Simulation summary

## LiC [No. 71], ε_biax = +2% in the (001) plane
PBE results
unit-cell edge length a: 3.701 Å
length of lattice vector b: 4.927 Å
c-axis length: 5.337 Å
calculated density: 1.294 g/cm^3
average nearest-neighbor distance ⟨d_NN⟩: 1.745 Å
shortest C–neighbor distance in the first coordination shell: 1.260 Å
experimental value: LiC (Immm): a = 3.652, b = 4.831, c = 5.434 Å (diffraction, on the paper's own axes); unstrained LiC (orthorhombic, Immm): density 1.3 g/cm³

## orthorhombic iron diselenide
LDA+U results
volume: 15.9 A^3/atom
experimental value: volume 16.61 Å³/atom (diffraction)